Simulation summary

Q: What does HSE06+D3 give for CaMn2P2 [P-3m1]?
A: The calculated minimum vertical gap between the valence and conduction bands is 2.09 eV and the density ρ is 3.64 g cm⁻³.

Task: estimate the hybrid DFT (HSE06) result for BaPb$_{2}$BrF$_{5}$ [P4/nmm].
Answer: calculated minimum vertical gap between the valence and conduction bands 4.49 eV

Task: estimate the hybrid DFT (HSE06) result for TlLuS2 [R-3m].
Answer: calculated minimum vertical gap between the valence and conduction bands 3.25 eV

Task: estimate the hybrid DFT (HSE06) result for Li$_{2}$TaNbO$_{6}$ [R3].
Answer: calculated minimum vertical gap between the valence and conduction bands 5.18 eV

Task: estimate the r²SCANh result for NaIBr$_{2}$ [R-3m].
Answer: calculated minimum vertical gap between the valence and conduction bands 2.21 eV and density ρ 3.47 g cm⁻³

Q: What does hybrid DFT (HSE06) give for WO$_{2}$Cl$_{2}$ [Cc]?
A: The calculated minimum vertical gap between the valence and conduction bands is 3.25 eV.
In experiments on WO2Cl2 (Cc), the band gap is 2.8 eV (UV-vis diffuse reflectance).

Task: estimate the hybrid DFT (HSE06) result for SnSO4 [Pnma].
Answer: calculated minimum vertical gap between the valence and conduction bands 5.60 eV, calculated E$_{g}$^SOC 5.56 eV, density ρ 3.63 g cm⁻³ and formation energy with respect to competing phases 10 meV per atom
Measurements on it find a density of 4.15 g/cm³ (experimental, not X-ray).

Task: estimate the hybrid DFT (HSE06) result for KSrCl$_{3}$ [P3m1].
Answer: calculated minimum vertical gap between the valence and conduction bands 6.24 eV, density ρ 2.47 g cm⁻³ and formation energy with respect to competing phases 64 meV per atom

Task: estimate the DFT (r2SCAN) result for K$_{2}$SiTe$_{3}$ [P-1].
Answer: calculated minimum vertical gap between the valence and conduction bands 1.67 eV

Task: estimate the r²SCAN+rVV10 result for Cd$_{2}$SeI$_{2}$ [R-3m].
Answer: calculated minimum vertical gap between the valence and conduction bands 1.56 eV

Q: What does hybrid DFT (HSE06) give for RbLa$_{2}$CuTeS$_{3}$ [Cmcm]?
A: The calculated minimum vertical gap between the valence and conduction bands is 2.42 eV.

Q: What does DFT (r2SCAN) give for Ca$_{3}$Ga$_{2}$N$_{4}$ [Pnnm]?
A: The calculated minimum vertical gap between the valence and conduction bands is 1.66 eV.